Within TPSS, a germanium dopant on a silicon site (GeSi) (next to 4 N) in Y$_2$Si$_3$N$_4$O$_3$ melilite (1 of 12 replaced) is found to have a computed widest gap in the density of states around E$_F$ of 2.864 eV and a computed ε(lowest unoccupied) − ε(highest occupied) of 2.864 eV. Neutral antisite gallium on the aluminum sublattice (GaAl) (site 4 of 4) in rhombohedral ordered Ga$_{0.2}$Al$_{0.8}$N (space group #160) (supercell of 40 atoms) was studied in DFT-PBEsol, where its computed widest gap in the density of states around E$_F$ equals 2.884 eV and its computed ε(lowest unoccupied) − ε(highest occupied) equals 2.884 eV. Within PBE0, rutile-type CoF$_2$ (biaxially strained by -1.6% in the (001) plane) is found to have a computed widest gap in the density of states around E$_F$ of 5.669 eV, a computed ε(lowest unoccupied) − ε(highest occupied) of 5.669 eV and a max. atomic spin moment m$_s$ of 2.624 μB. Measurements on unstrained CoF2 (rutile, P42/mnm) find an ordered moment of 2.57 μB (powder, for Co, neutron diffraction). rhombohedral Ge$_4$SSe$_2$Te (space group #160) was studied in PBE0@PBE, where its computed widest gap in the density of states around E$_F$ equals 1.174 eV and its computed ε(lowest unoccupied) − ε(highest occupied) equals 1.174 eV. Within HSE06@PBE, a tellurium dopant on a selenium site (TeSe) (next to 3 Sn) in trigonal HfSnS$_2$Se$_2$ (space group #156) (1 of 8 replaced) is found to have a computed widest gap in the density of states around E$_F$ of 0.974 eV and a computed ε(lowest unoccupied) − ε(highest occupied) of 0.974 eV. A carbon dopant on a nitrogen site (CN) (next to 1 Al and 5 Sc) in orthorhombic scandium indium aluminum nitride (Sc$_6$InAlN$_8$) (space group #47) (12.5% C substitution) was studied in PBE0 (remark: doubtful: a missing or small moment may come from starting with too little spin, or none), where its computed widest gap in the density of states around E$_F$ equals 0.364 eV, its computed ε(lowest unoccupied) − ε(highest occupied) equals 0.000 eV, its total spin magnetic moment of the cell equals 0.000 μB and its max. atomic spin moment m$_s$ equals 0.000 μB. Within DFT-PBEsol, neutral antisite arsenic on the phosphorus sublattice (AsP) (next to 4 Al) in orthorhombic Al$_7$GaP$_4$As$_4$ (space group #25) (supercell of 32 atoms) (remark: doubtful) is found to have a computed widest gap in the density of states around E$_F$ of 1.176 eV. Within DFT (LDA), a nitrogen dopant on an oxygen site (NO) (site 3 of 6) in monoclinic lead zirconium titanium oxide (Pb$_3$ZrTi$_2$O$_9$) (space group #8) (1 of 18 replaced) is found to have a computed widest gap in the density of states around E$_F$ of 1.512 eV and a computed ε(lowest unoccupied) − ε(highest occupied) of 0.000 eV. A neutral Cl-on-As antisite in Ca2AsCl (space group P3m1) (under +1.5% of biaxial strain in the (0001) plane (on the ordered crystal's own axes), 36-atom cell) was studied in HSEsol (remark: doubtful), where its computed widest gap in the density of states around E$_F$ equals 1.655 eV and its total spin magnetic moment of the cell equals 0.000 μB. Within PBE+D3(BJ), monoclinic Ga$_2$O$_3$ is found to have a computed widest gap in the density of states around E$_F$ of 2.356 eV and a computed ε(lowest unoccupied) − ε(highest occupied) of 2.356 eV. Experiment gives it a band gap of 4.85 eV (β, approximate). Within HSEsol, trigonal scandium aluminum nitride (ScAl$_2$N$_3$) (space group #156) is found to have a computed widest gap in the density of states around E$_F$ of 4.086 eV and a computed ε(lowest unoccupied) − ε(highest occupied) of 4.086 eV. A gallium dopant on an aluminum site (GaAl) (next to 4 As) in rhombohedral ordered AlP$_{0.5}$As$_{0.5}$ (space group #160) (1 of 16 replaced) was studied in HSEsol, where its computed widest gap in the density of states around E$_F$ equals 1.923 eV and its computed ε(lowest unoccupied) − ε(highest occupied) equals 1.923 eV. Within DFT-HSE06, a nitrogen dopant on a carbon site (NC) (site 1 of 4) in 8H-SiC (12.5% N substitution) is found to have a computed widest gap in the density of states around E$_F$ of 1.575 eV and a computed ε(lowest unoccupied) − ε(highest occupied) of 0.000 eV. Experiment gives undoped SiC (8H, P63mc) a band gap of 2.86 eV (indirect, exciton gap). A neutral vacancy on the oxygen sublattice (VO) in rhombohedral ordered Mg$_{0.5}$Zn$_{0.5}$O (space group #166) (supercell of 28 atoms) was studied in HSE06@PBE, where its computed widest gap in the density of states around E$_F$ equals 3.370 eV and its computed ε(lowest unoccupied) − ε(highest occupied) equals 3.370 eV. When Mg0.5Zn0.5O (alloy) is measured, the band gap is 4.5 eV (film). A niobium dopant on a germanium site (NbGe) in scheelite-type HfGeO$_4$ (1 of 4 replaced) was studied in HSE03, where its computed widest gap in the density of states around E$_F$ equals 3.293 eV, its computed ε(lowest unoccupied) − ε(highest occupied) equals 1.600 eV, its total spin magnetic moment of the cell equals 1 μB and its max. atomic spin moment m$_s$ equals 0.430 μB. An arsenic dopant on a nitrogen site (AsN) (site 6 of 6) in trigonal gallium aluminum nitride (Ga$_5$AlN$_6$) (space group #156) (1 of 18 replaced) was studied in PBE0@PBE, where its computed widest gap in the density of states around E$_F$ equals 2.901 eV and its computed ε(lowest unoccupied) − ε(highest occupied) equals 2.901 eV. Within DFT (LDA), Cd substituting for Na in NaNCO (space group R3m) (1 in 8) is found to have a computed widest gap in the density of states around E$_F$ of 3.026 eV and a computed ε(lowest unoccupied) − ε(highest occupied) of 0.000 eV. trigonal hafnium zirconium selenide (Hf$_2$ZrSe$_6$) (space group #164) was studied in HSE06@PBE, where its computed widest gap in the density of states around E$_F$ equals 0.926 eV and its computed ε(lowest unoccupied) − ε(highest occupied) equals 0.926 eV. Within PBE0@PBE, a neutral vacancy on the selenium sublattice (VSe) in trigonal ordered WSe$_{0.5}$Te$_{1.5}$ (space group #156) (supercell of 24 atoms) is found to have a computed widest gap in the density of states around E$_F$ of 1.449 eV and a computed ε(lowest unoccupied) − ε(highest occupied) of 1.449 eV. An iodine dopant on a selenium site (ISe) (site 1 of 3) in trigonal InGa$_3$Se$_3$S (space group #156) (1 of 12 replaced) was studied in LAK (remark: doubtful: the moment doesn't fit the electron count, so bands are partly filled on this k-mesh), where its computed widest gap in the density of states around E$_F$ equals 0.650 eV and its computed ε(lowest unoccupied) − ε(highest occupied) equals 0.000 eV. berndtite (SnS$_2$) (space group #164) was studied in DFT-HSE06, where its computed widest gap in the density of states around E$_F$ equals 2.342 eV and its computed ε(lowest unoccupied) − ε(highest occupied) equals 2.342 eV. In experiments on it, the band gap is 2.28 eV (single crystal, 300 K, indirect, XPS and IPES). rhombohedral scandium zinc indium oxide (ScZnInO$_4$) (space group #160) was studied in optB88-vdW, where its computed widest gap in the density of states around E$_F$ equals 1.782 eV and its computed ε(lowest unoccupied) − ε(highest occupied) equals 1.782 eV. Within HSEsol, a carbon dopant on a germanium site (CGe) (site 2 of 3) in monoclinic ordered Sn$_{0.2}$Si$_{0.3}$Ge$_{0.5}$ (space group #5) (6.67% C substitution) is found to have a computed widest gap in the density of states around E$_F$ of 0.918 eV and a computed ε(lowest unoccupied) − ε(highest occupied) of 0.918 eV. Within DFT (LDA), rhombohedral ordered Mg$_{0.8}$Zn$_{0.2}$O (space group #166) is found to have a computed widest gap in the density of states around E$_F$ of 3.507 eV and a computed ε(lowest unoccupied) − ε(highest occupied) of 3.507 eV. cubic BaSnO$_3$ (space group #221) was studied in DFT-PBEsol, where its computed widest gap in the density of states around E$_F$ equals 0.296 eV and its computed ε(lowest unoccupied) − ε(highest occupied) equals 0.296 eV. When BaSnO3 (Pm-3m) is measured, the band gap is 3.1 eV (perovskite). Within PBE+D3(BJ), a neutral vacancy on the selenium sublattice (VSe) (next to 2 Ge and 1 Sn) in monoclinic Sn$_2$GeSe$_6$ (space group #12) (supercell of 27 atoms) is found to have a computed widest gap in the density of states around E$_F$ of 0.304 eV and a computed ε(lowest unoccupied) − ε(highest occupied) of 0.000 eV. Within PBE0@PBE, a neutral Si-on-Ge antisite (next to 4 O) in GeSiO2S2 (space group C2) (24-atom cell) is found to have a computed widest gap in the density of states around E$_F$ of 4.269 eV and a computed ε(lowest unoccupied) − ε(highest occupied) of 4.269 eV. Within DFT-HSE06, a neutral vacancy on the boron sublattice (VB) in c-BAs (supercell of 54 atoms) is found to have a computed widest gap in the density of states around E$_F$ of 0.588 eV, a computed ε(lowest unoccupied) − ε(highest occupied) of 0.499 eV and a max. atomic spin moment m$_s$ of 0.274 μB. As measured, undoped BAs (cubic (zinc blende), F-43m) has a band gap of 1.82 eV (single crystal, 300 K, UV-visible absorption). orthorhombic ordered Sn$_{0.5}$Si$_{0.5}$O$_2$ (space group #65) was studied in DFT-HSE06, where its computed widest gap in the density of states around E$_F$ equals 4.039 eV and its computed ε(lowest unoccupied) − ε(highest occupied) equals 4.039 eV. orthorhombic WMo$_3$Se$_4$Te$_4$ (space group #44) was studied in rVV10, where its computed widest gap in the density of states around E$_F$ equals 0.702 eV and its computed ε(lowest unoccupied) − ε(highest occupied) equals 0.702 eV. Within DFT (LDA), a mercury dopant on an indium site (HgIn) in orthorhombic scandium indium nitride (Sc$_5$In$_2$N$_7$) (space group #71) (1 of 4 replaced) (remark: doubtful: the moment doesn't fit the electron count, so bands are partly filled on this k-mesh) is found to have a computed widest gap in the density of states around E$_F$ of 0.611 eV and a computed ε(lowest unoccupied) − ε(highest occupied) of 0.000 eV. A neutral tin self-interstitial (Sn$_{\mathrm{i}}$) in tetragonal ordered Sn$_{0.2}$Si$_{0.8}$C (space group #119) (supercell of 50 atoms) was studied in HSE06@PBE, where its computed widest gap in the density of states around E$_F$ equals 0.521 eV and its computed ε(lowest unoccupied) − ε(highest occupied) equals 0.342 eV.